First-principles data

compound  space group  method  remark  result  observed
Fe4Ga  #87  DFT-r2SCAN  -  site magnetic moment (max.) 2.74 μ_B; net magnetization 1.99 T; Fermi-level spin polarization magnitude 48 %; energy of the lowest non-ferromagnetic order relative to the ferromagnetic state 176 meV per magnetic atom  -
Na3Sr9Rh2  #164  DFT-r2SCAN  the magnetic order is undecided  site magnetic moment (max.) 0.02 μ_B; net magnetization 0.01 T; Fermi-level spin polarization magnitude 2 %  -
Ba2InIrO6  #164  DFT-r2SCAN  the magnetic order is undecided  site magnetic moment (max.) 0.86 μ_B; net magnetization 0.16 T; Fermi-level spin polarization magnitude 100 %; energy of the lowest non-ferromagnetic order relative to the ferromagnetic state 2 meV per magnetic atom  -
Mn6Fe7  #8  DFT-r2SCAN  -  site magnetic moment (max.) 3.12 μ_B; net magnetization 0.00 T; Fermi-level spin polarization magnitude 0.00 %; energy of the lowest non-ferromagnetic order relative to the ferromagnetic state -81.5 meV per magnetic atom  -
Ti6VGa5  #10  DFT-r2SCAN  -  site magnetic moment (max.) 1.78 μ_B; net magnetization 0.00 T; Fermi-level spin polarization magnitude 0.00 %; energy of the lowest non-ferromagnetic order relative to the ferromagnetic state -52 meV per magnetic atom  -
LiZr3Co8  #160  DFT-r2SCAN  -  site magnetic moment (max.) 1.59 μ_B; net magnetization 0.64 T; Fermi-level spin polarization magnitude 45 %; energy of the lowest non-ferromagnetic order relative to the ferromagnetic state 33 meV per magnetic atom  -
CrHf7O16  #1  MS2  the magnetic order is undecided  site magnetic moment (max.) 1.65 μ_B; net magnetization 0.09 T; energy of the lowest non-ferromagnetic order relative to the ferromagnetic state 1 meV per magnetic atom  -
Pb16CrTi15O48  #139  r2SCANh  the magnetic order is undecided  site magnetic moment (max.) 1.69 μ_B; net magnetization 0.02 T  -
Ni  #225  DFT-r2SCAN  -  site magnetic moment (max.) 0.81 μ_B; net magnetization 0.82 T; Fermi-level spin polarization magnitude 76 %; energy of the lowest non-ferromagnetic order relative to the ferromagnetic state 92 meV per magnetic atom  ordered moment = 0.62 μB (for Ni, neutron scattering), saturation magnetisation = 0.608 T (fcc)
Rb2NiF4  I4/mmm  DFT-r2SCAN  -  site magnetic moment (max.) 1.70 μ_B; net magnetization 0.00 T; energy of the lowest non-ferromagnetic order relative to the ferromagnetic state -67 meV per magnetic atom  -
MnCo2Al4  #166  DFT-r2SCAN  -  site magnetic moment (max.) 3.17 μ_B; net magnetization 0.00 T; Fermi-level spin polarization magnitude 0.00 %; energy of the lowest non-ferromagnetic order relative to the ferromagnetic state -16 meV per magnetic atom  -
ScFeC2  #129  DFT-r2SCAN  -  site magnetic moment (max.) 2.13 μ_B; net magnetization 0.00 T; Fermi-level spin polarization magnitude 0.00 %; energy of the lowest non-ferromagnetic order relative to the ferromagnetic state -72 meV per magnetic atom  -
Lu24Cu7FeO48  P-1  DFT-r2SCAN  the magnetic order is undecided  site magnetic moment (max.) 2.48 μ_B; net magnetization 0.04 T; energy of the lowest non-ferromagnetic order relative to the ferromagnetic state 0.0 meV per magnetic atom  -
Mn16Si15O44(PO4)  #1  r2SCAN+U  the magnetic order is undecided  site magnetic moment (max.) 4.24 μ_B; net magnetization 0.00 T; Fermi-level spin polarization magnitude 2 %; energy of the lowest non-ferromagnetic order relative to the ferromagnetic state -13 meV per magnetic atom  -
V5W3O20  #1  r2SCAN+U  the magnetic order is undecided  site magnetic moment (max.) 0.69 μ_B; net magnetization 0.10 T; energy of the lowest non-ferromagnetic order relative to the ferromagnetic state 0.0 meV per magnetic atom  -
L12 PuPb3  -  DFT-r2SCAN  -  site magnetic moment (max.) 5.41 μ_B; net magnetization 0.00 T; Fermi-level spin polarization magnitude 0.00 %; energy of the lowest non-ferromagnetic order relative to the ferromagnetic state -48 meV per magnetic atom  -